Simulation summary

When B10Mn3 [C2/m] is calculated with PBEsol (remark: the magnetic order is undecided), the magnetic moment is 0.00 μB per atom.

When AgCl6FeRb2 [I4/m] is calculated with r2SCAN+U+rVV10, the magnetic moment is 0.00 μB per atom.

We ran PBE on Cs3MoF6 [P-31c] and found that its crystal density is 3.83 g/cm3, its energy relative to the most stable decomposition products is 12 meV/atom and its E_coh is 4.15 eV per atom.

When Cr4GdO12 [R3] is calculated with r2SCAN+U, the maximum atomic magnetic moment μ_max is 6.85 μB, the μ0M is 0.00 T and the E(lowest non-FM order) − E(FM) is -4 meV per magnetic atom.

When Tl3(CO3)Cl [P63/mmc] is calculated with HSE06, the computed band gap is 2.53 eV.

We ran PBE on Li3ScSi3Y [P4/nmm] and found that its magnetic moment is 0.00 μB per atom.

We ran r²SCAN on AsPd3Se5 [P31m] and found that its computed band gap is 0.00 eV.

When NdOs3Si3Y [P4/nmm] (no spin) is calculated with r²SCAN, the E_f is -0.75 eV per atom.

We ran r2SCAN+U on LiMnO5V [R3] (remark: the magnetic order is undecided) and found that its maximum atomic magnetic moment μ_max is 2.63 μB, its μ0M is 0.37 T and its E(lowest non-FM order) − E(FM) is -0.1 meV per magnetic atom.

We ran r2SCAN+rVV10 on NiCr2S2Cl4 [C2/m] and found that its volume per atom is 19.9 Å3/atom.

When V2O5 (vanadium pentoxide) [I2_13] is calculated with r2SCAN+U, the volume per atom is 29.2 Å3/atom. Experimentally, V2O5 (Pmmn) has a volume of 12.91 Å³/atom (diffraction).

We ran r²SCAN on CsLiOs2O6 [P63/mmc] and found that its magnetic polarization (J = μ_0M) from r2SCAN is 0.00 T.

We ran r²SCAN on LiFePt3O8 [R-3m] and found that its computed min. direct gap is 1.34 eV.

We ran r2SCAN+rVV10 on C6Cl2Hf3Ta4 [P-3m1] and found that its magnetic moment is 0.00 μB per atom.

We ran r2SCAN with spin-orbit coupling, self-consistent on BiFe2O5Rb [P4/mmm] and found that its MAE per unit volume K in r2SCAN with self-consistent spin-orbit coupling is -1.47 MJ/m³ and its MAE per magnetic atom (r2SCAN, self-consistent) is -0.549 meV.

We ran HSE06+D3 on Li2CuO2 (lithium cuprate) [Immm] and found that its magnetic moment is 0.00 μB per atom. Experimentally, it has a saturation moment per atom of 0.198 μB (single crystal, in a saturating field, 1.45 K, pulsed-field magnetization to 60 T).

When ordered UAs0.5P0.5 [C2/c] is calculated with r²SCAN, the crystal density is 9.88 g/cm3, the energy relative to the most stable decomposition products is 13 meV/atom, the E_coh is 5.56 eV per atom and the electronic density of states at the Fermi level N(EF) is 0.64 per eV per atom.

We ran r²SCAN on Co3La2 [Cmce] and found that its crystal density is 7.56 g/cm3, its energy relative to the most stable decomposition products is 21 meV/atom, its E_coh is 4.43 eV per atom and its electronic density of states at the Fermi level N(EF) is 0.69 per eV per atom.

When AgCs2Sb [Cmcm] is calculated with r²SCAN, the magnetic moment is 0.00 μB per atom.

We ran PBEsol+U+V (each end's U and V by linear response) on LiV2O5 [Cm] (element: Li) and found that its average potential vs. Li metal for complete Li removal, calculated with PBEsol+U+V is 3.98 V.

We ran r²SCAN on Li2MnO2 [I2_12_12_1] and found that its volume per atom is 10.0 Å3/atom. In the lab, Li2MnO2 (P-3m1) shows a volume of 9.38 Å³/atom (diffraction).

We ran r²SCAN on GdPtSi [P6_3/mmc] and found that its E_f is -1.20 eV per atom.

We ran r²SCAN on CrH2ORb [Ama2] and found that its maximum atomic magnetic moment μ_max is 1.98 μB, its μ0M is 0.00 T and its E(lowest non-FM order) − E(FM) is -109 meV per magnetic atom.

When Cu2MgSiS4 [Pmn21] is calculated with PBE, the magnetic moment is 0.00 μB per atom.